First-principles data

[r2SCAN+rVV10] orthorhombic BaHfTe3 (Pnma): V/N = 33.3 Å³/atom
[r2SCAN] Mn2Fe2GeN5 (C2): V/N = 11.2 Å³/atom
[r2SCAN+rVV10] orthorhombic Y(OH)S·H2O (Pmm2): V/N = 10.9 Å³/atom
[r2SCAN+rVV10] AgHgSI (Pmma): V/N = 28.7 Å³/atom [experiment: volume 29.06 Å³/atom (diffraction)]
[r2SCAN] monoclinic GdW3(CN)N4 (Cm): density ρ = 9.78 g/cm^3, decomposition energy (negative if stable) = 338 meV atom⁻¹, energy of cohesion = 6.44 eV atom⁻¹, DOS at the Fermi level = 0.09 per eV per atom
[r2SCAN+U] monoclinic Ni4Sb2O9 (Cc): V/N = 10.6 Å³/atom
[r2SCAN+rVV10] tetragonal Tm2Zr2O5Te2 (I4/mmm): formation enthalpy = -3.11 eV atom⁻¹
[r2SCAN] NiAs-type RhTe: formation enthalpy = -0.34 eV atom⁻¹